Computed values

In the lab, Ta4Na2O11 (R-3c) shows a smallest direct gap of 4.5 eV (powder, UV-vis diffuse reflectance). According to HSE06, corrected for spin-orbit coupling, Ta4Na2O11 [R-3c] has a theoretical Eg (direct) of 5.15 eV.
At the r2SCAN0 level, srebrodolskite (Fe2Ca2O5) shows a theoretical Eg (direct) of 4.82 eV.
At the r2SCAN0 level, orthorhombic LiBH4 shows a theoretical Eg (direct) of 9.44 eV.
Experimentally, SnO2 (P42/mnm) has a band gap of 3.8 eV (rutile, powder, UV-vis-NIR diffuse reflectance). According to HSE06 with spin-orbit coupling, rutile SnO2 [P42/mnm] (r²SCAN-relaxed geometry) has a theoretical Eg (direct) of 2.85 eV.
Experimentally, CdS (P63mc) has a band gap of 2.42 eV (wurtzite, at Γ). At the G₀W₀@r2SCAN, plus r2SCAN's shift by spin-orbit coupling level, hexagonal CdS (structure from r2SCAN with the rVV10 vdW correction) shows a theoretical Eg (direct) of 2.47 eV.
According to HSE06, corrected for spin-orbit coupling, tetragonal InTlTe2 [I4/mcm] has a theoretical Eg (direct) of 0.98 eV.
Experiment gives Hg3Se2Br2 (C2/m) a band gap of 2.22 eV (direct). At the DD-r2SCANH with spin-orbit coupling level, Hg3Se2Br2 [C2/m] (structure from r2SCAN with the rVV10 vdW correction) shows a theoretical Eg (direct) of 2.83 eV.
At the r2SCAN+rVV10, corrected for spin-orbit coupling level, AuI [P42/ncm] shows a theoretical Eg (direct) of 1.82 eV.
According to PBEsol-1/2, Er2Ba3P4S16 [Pbcn] (r²SCAN-relaxed geometry) (remark: 4f levels left out) has a theoretical Eg (direct) of 2.99 eV.
Measurements on SnZnSb2 (I-42d) find a band gap of 0.4 eV (chalcopyrite, 298 K). According to HSE06, corrected for spin-orbit coupling, SnZnSb2 [I-42d] has a theoretical Eg (direct) of 0.24 eV.
At the r2SCAN, corrected for spin-orbit coupling level, double perovskite TaAlCa2O6 shows a theoretical Eg (direct) of 4.76 eV.
According to r2SCAN0, LiOH [P4/nmm] has a theoretical Eg (direct) of 7.18 eV.
According to r2SCANh, Zn2MoO4(TeO3) [P21] (on the r2SCAN structure) has a theoretical Eg (direct) of 4.62 eV.
In experiments on BaSe (Fm-3m), the smallest direct gap is 3.66 eV (NaCl type, single crystal, 2 K, direct gap at X point). At the r2SCAN+rVV10 level, rock-salt BaSe shows a theoretical Eg (direct) of 2.51 eV.
According to r2SCAN0, CdSb [Pbca] (structure from r2SCAN with the rVV10 vdW correction) has a theoretical Eg (direct) of 1.55 eV.
According to B3LYP, ilmenite-type TiMnO3 has a theoretical Eg (direct) of 3.91 eV.
In experiments on NaCl (Fm-3m), the band gap is 8.5 eV (rock-salt, approximate). At the an optimally tuned hybrid level, halite (NaCl) (r²SCAN-relaxed geometry) shows a theoretical Eg (direct) of 9.06 eV.
According to HSE06, Li2SO4·H2O [P21] has a theoretical Eg (direct) of 7.57 eV.
At the mTASK level, Ge-I (r²SCAN-relaxed geometry) shows a theoretical Eg (direct) of 0.82 eV.
At the G₀W₀@HSE06 level, antifluorite Na2Se [Fm-3m] (on the r2SCAN+rVV10 structure) shows a theoretical Eg (direct) of 4.41 eV.
Measurements on CdTbCsSe3 (Cmcm) find a band gap of 2.6 eV (single crystal, (001) face). At the revTPSS level, CdTbCsSe3 [Cmcm] (remark: 4f levels left out) shows a theoretical Eg (direct) of 2.30 eV.
At the r2SCANh level, MgBa3Sb2O9 [P63/mmc] shows a theoretical Eg (direct) of 4.82 eV.
At the MS2 level, YCsTe3O8 [R-3] shows a theoretical Eg (direct) of 3.67 eV.
In the lab, Li4GeS4 (Pnma) shows a band gap of 4.13 eV (orthorhombic). At the HSE06 level, Li4GeS4 [Pnma] (r²SCAN-relaxed geometry) shows a theoretical Eg (direct) of 3.72 eV.
At the PBE0 level, Ba(IO3)2·H2O [C2/c] shows a theoretical Eg (direct) of 6.15 eV.
When BiKSe2 (alloy, Fm-3m) is measured, the band gap is 0.84 eV (diffuse reflectance). At the PBE0 level, BiKSe2 [R-3m] shows a theoretical Eg (direct) of 2.74 eV.
Measurements on BiI3 (R-3) find a smallest direct gap of 1.96 eV (single crystal, spectroscopic ellipsometry). At the HSE06 level, rhombohedral BiI3 shows a theoretical Eg (direct) of 3.29 eV.
According to r2SCANh, α-ZnLiPO4 has a theoretical Eg (direct) of 6.02 eV.
In experiments on TaYBa2O6 (Fm-3m), the band gap is 4.6 eV (powder, diffuse reflectance). According to r2SCAN+D4, TaYBa2O6 [Fm-3m] has a theoretical Eg (direct) of 4.02 eV.
According to LDA, spinel CdCr2O4 [Fd-3m] has a theoretical Eg (direct) of 1.18 eV.
In the lab, AuCsBr3 (I4/mmm) shows a band gap of 1.6 eV (optical measurement). At the RPBE level, tetragonal AuCsBr3 perovskite shows a theoretical Eg (direct) of 1.21 eV.
In experiments on TlCl (Pm-3m), the smallest direct gap is 3.41 eV (CsCl structure, 4.2 K, X6+ to X6-). According to G₀W₀@HSE06, TlCl [Pm-3m] (on the r2SCAN+rVV10 structure) has a theoretical Eg (direct) of 3.77 eV.